Computed values

Co4 Hf1 Si4 Zr1 (Cmmm), +3% (001) biaxial strain
functional: DFT (PBEsol)
length of lattice vector a: 5.385 Å
cell length b: 9.839 Å
c-axis lattice parameter: 5.146 Å
mass density: 7.525 g/cm³
nearest-neighbor distance averaged over all atoms: 2.366 Å
shortest center-to-vertex distance in the Co coordination polyhedron: 2.247 Å

Ge4 Pb1 S5 (I4/mmm)
functional: PET-OMat-S (machine-learned potential)
formation energy per atom: -0.24 eV atom⁻¹

Hf1 Se8 Ti1 Zr2 (I-42m)
functional: DFT (PBE)
remark: doubtful: the gap is so narrow that the bands may be inverted
hole conductivity effective mass (directional harmonic mean): 0.367 m_0

Cu1 O2 Pb1 (P4mm)
functional: rev-vdW-DF2
average volume per atom: 14.9 Å^3/atom

Co2 Ir1 Ni1 (Pmmm)
functional: DFT (PBEsol)
remark: not the ground state
net magnetization: 1.01 μ_B/atom

Ba2ZrSnO6 (P4/mmm), -0.5% uniaxial strain along [100]
functional: DFT (LDA)
calculated energy band gap: 2.21 eV
observed: unstrained BaZr0.5Sn0.5O3 (alloy, Pm-3m): band gap 4.2 eV (UV-vis diffuse reflectance at room temperature)

O1-nickel(IV) oxide
functional: DFT (LDA)
calculated direct gap E$_{g}$,dir: 0.976 eV

TaNbP2 (P-6m2)
functional: DFT (PBEsol)
remark: without LO-TO splitting
top zone-centre optical mode: 396 cm^-1

Ga2NP (R-3m)
functional: DFT (PBEsol)
electronic density of states near the Fermi level (within about 0.2 eV): 0.275 states/eV per atom
average v$_{F}$: 8.810 10⁵ m/s

Cl3 Cs1 Cu2 (Cmcm), +1.5% (001) biaxial strain
functional: DFT (PBE)
remark: doubtful
hole conductivity effective mass (directional harmonic mean): 3.929 m_0

cubic perovskite caesium cadmium fluoride, sheared by +1.2% between the [001] and [110] axes
functional: HSE06@PBE
calculated direct gap E$_{g}$,dir: 6.316 eV

ScN (scandium(III) nitride) (P6$_{3}$mc), same cell size and shape as GaN
functional: DFT (r2SCAN)
min. optical phonon freq. at Γ (imag. as negative): 123.0 cm^-1
⟨ε$_{∞}$⟩: 6.282
orientationally averaged refractive index in the long-wavelength limit: 2.506
birefringence Δn (n$_{e}$ − n$_{o}$): 0.044
observed: ScN (Fm-3m): electronic permittivity 8.3 (film, spectroscopic ellipsometry); unstrained ScN (Fm-3m): refractive index 2.46

Sc4AlN5 (Immm), +2.4% biaxial strain in the (010) plane
functional: hybrid DFT (HSE06)
calculated direct gap E$_{g}$,dir: 1.756 eV

Cd3 S4 Zn1 (P3m1)
functional: DFT (LDA)
average volume per atom: 22.4 Å^3/atom

Ge2 Hf1 N8 Si3 (Pm), +1.6% (100) biaxial strain
functional: DFT (PBEsol)
largest Hf–ligand distance in the first coordination shell: 2.031 Å
lattice strain perpendicular to the (100) planes: -1.230 %

berndtite (stannic sulfide) (P-3m1), -1% (0001) biaxial strain
functional: HSE06@PBE
calculated energy band gap: 2.08 eV
observed: SnS2 (P-3m1): band gap 2.1 eV (n-type)

zinc-blende aluminium nitride, ε_[001] = -2%, uniaxial
functional: MEAM (force field)
E$_{strain}$: 1.306 meV/atom
tension-positive uniaxial stress: -1.902 GPa

Hf1 O8 Ti3 (Cm), -0.75% (001) biaxial strain
functional: GFN1-xTB (tight binding)
remark: doubtful
hole conductivity effective mass (directional harmonic mean): 3.273 m_0

Ag1 Ga1 O1 Se1 (R3m), same cell size and shape as AgGaOS
functional: DFT (LDA)
electronic density of states near the Fermi level (within about 0.2 eV): 0.217 states/eV per atom

Cd1 O3 Zn2 (P3m1), -1% (0001) biaxial strain
functional: DFT (PBE)
average volume per atom: 13.6 Å^3/atom

B1 C1 Si4 Ti12 (P-62m), -0.8% (0001) biaxial strain
functional: DFT (PBE)
lattice strain perpendicular to the (0001) planes: 0.605 %

3C-carborundum (F-43m), +0.5% (001) biaxial strain
functional: DFT (PBE)
calculated energy band gap: 1.28 eV
observed: unstrained SiC (β (cubic, diamond-type), F-43m): band gap 2.2 eV

RuCuAl4 (Cmmm), +1% biaxial strain in the (100) plane
functional: DFT (LDA)
average volume per atom: 13.8 Å^3/atom

Se4 Sn1 Zr1, freestanding sheet, +1% uniaxial strain along the shortest lattice vector, other dimensions fixed
functional: WC
electron work function: 5.99 eV